DFT results

ordered In0.2Al0.8N in Imm2
functional: r2SCAN
volume: 11 Å3/atom

C2H8BrNOGe in P-1, P = 4.5 GPa
functional: vdW-DF2
volume: 10 Å3/atom

Li4Sc3InTe8 in C2/m
functional: PET-OMat-S (machine-learned potential)
volume: 26 Å3/atom

Sr3HfTiMnO9 in P3m1
functional: r2SCAN
volume: 12 Å3/atom

Ta3WB4 in Pm
functional: MACE-MPA-0 (machine-learned potential)
volume: 11 Å3/atom

ZrTiSi in P4/nmm
functional: r2SCAN
volume: 18 Å3/atom

Mo3VS8 in P-6m2, +1.5% equibiaxial strain in (0001)
functional: rev-vdW-DF2
volume: 18 Å3/atom

ZnSe in P63/mmc
functional: optB88-vdW
volume: 20 Å3/atom
observed: ZnSe (F-43m): volume = 22.76 Å³/atom (diffraction)

ordered Ga0.5Al0.5P0.5As0.5 in Pmm2, +1.5% equibiaxial strain in (100)
functional: PBEsol
volume: 22 Å3/atom

Cu2ZnTiS2Se2 in Fmm2
functional: PET-OMat-S (machine-learned potential)
volume: 21 Å3/atom

Au9In3Bi2Sb in R3, P = 2 GPa
functional: r2SCAN
volume: 22 Å3/atom

La3NbO7 in Pnma, -2.4% biaxial strain in the (100) plane
functional: PBEsol
volume: 14 Å3/atom
observed: unstrained La3NbO7 (Pnma): volume = 14.94 Å³/atom (diffraction)

Al3B4P5As2 in Imm2, -0.75% equibiaxial strain in (010)
functional: r2SCAN
volume: 16 Å3/atom

Ge2ZnO2Cl2 in C2/m
functional: rev-vdW-DF2
volume: 18 Å3/atom

Mo6AgSe8 in R-3
functional: r2SCAN
volume: 21 Å3/atom

Ti2NbCo8Al in Fmmm, -1% biaxial strain in the (001) plane
functional: PBEsol
volume: 11 Å3/atom

BaMnBi2O8 in C2/m
functional: PBEsol
volume: 15 Å3/atom

Ca2H3Br in P-3m1
functional: r2SCAN
volume: 15 Å3/atom

CuGaOSe in P3m1, at 5 GPa
functional: PBEsol
volume: 16 Å3/atom

Sc3Pd2GaSn3 in P-6
functional: HSE06
volume: 20 Å3/atom

Sc6MnGeN in F-43m
functional: PET-OMat-S (machine-learned potential)
volume: 19 Å3/atom

Ti4CoAg in P4/mmm
functional: WC
volume: 15 Å3/atom

Ru in Fm-3m
functional: MS-PBEl
volume: 14 Å3/atom
observed: Ru (P63/mmc): volume = 13.57 Å³/atom (diffraction)

Fe9Se10 in P-1
functional: r2SCAN
volume: 22 Å3/atom

ordered RbCuS0.5Te0.5 in Amm2, -3% strain applied along the [010] axis
functional: HSE06
volume: 35 Å3/atom

BiInO3 in Pnma
functional: GAM
volume: 15 Å3/atom
observed: volume = 13.99 Å³/atom (diffraction)

TiSnPtS6 in R3, +2% equibiaxial strain in (0001)
functional: HSE06+D3
volume: 21 Å3/atom

Nb3MoAl4 in Pmm2
functional: PBEsol
volume: 16 Å3/atom

ScFe2Ga4 in I4/mmm, P = 8 GPa
functional: PBEsol
volume: 13 Å3/atom

MnAg5 in Cmmm
functional: MACE-MPA-0 (machine-learned potential)
volume: 18 Å3/atom

Hf4GaGeC2 in P-6m2
functional: LDA
volume: 15 Å3/atom

NpCuSe2 in P21/c
functional: LDA
volume: 19 Å3/atom
observed: volume = 21.90 Å³/atom (100 K, diffraction)